## In4Ga2P3As3 (Cm, monoclinic), ε = -2.25% along [001], all other strain components zero
GGA-PBEsol results
mean NN distance: 2.471 Å
smallest first-neighbour distance of phosphorus: 2.402 Å
longest P–X distance (X = first-shell neighbor): 2.534 Å

## GdTaO4 (gadolinium tantalate) (P2/c, monoclinic)
HSE results
maximum atom-resolved spin moment: 6.843 Bohr magnetons

## Hf2ZrTiO8 (Pm), +1.5% biaxial strain in the (001) plane
GGA-PBEsol results
lattice parameter along the a axis: 5.791 Å
cell length b: 3.447 Å
c-axis lattice parameter: 7.190 Å
ρ_calc: 7.703 g cm⁻³
mean NN distance: 2.014 Å
smallest first-neighbour distance of hafnium: 2.037 Å

## Ca3PbF8 (P4/mmm), +1.8% shear strain between [110] and [001]
GGA-PBE results
computed band gap: 4.72 eV

## zincblende cadmium sulfide (F-43m, cubic), under an applied pressure of 4 GPa
GW (G0W0 from PBE) results
computed band gap: 2.30 eV
lab value: CdS (sphalerite, F-43m) at ambient pressure: band gap 2.42 eV (298 K)

## fcc iridium (Fm-3m, cubic), under an applied pressure of 10 GPa
GGA-PBE results
volume: 14.0 A^3/atom
lab value: Ir (Fm-3m) at ambient pressure: volume 14.15 Å³/atom (diffraction)

## GaSe (C2/m)
PET-OMat-S+D3(BJ) (machine-learned potential) results
remark: without LO-TO splitting
highest phonon wavenumber at q = 0 (without LO–TO splitting): 292 cm⁻¹
lab value: GaSe (ε, P-6m2): highest zone-centre phonon 308 cm⁻¹ (298 K, A1' mode, Raman)

## La2Ti2O7 (Cmc21)
r²SCAN results
longest Ti–X distance (X = first-shell neighbor): 2.271 Å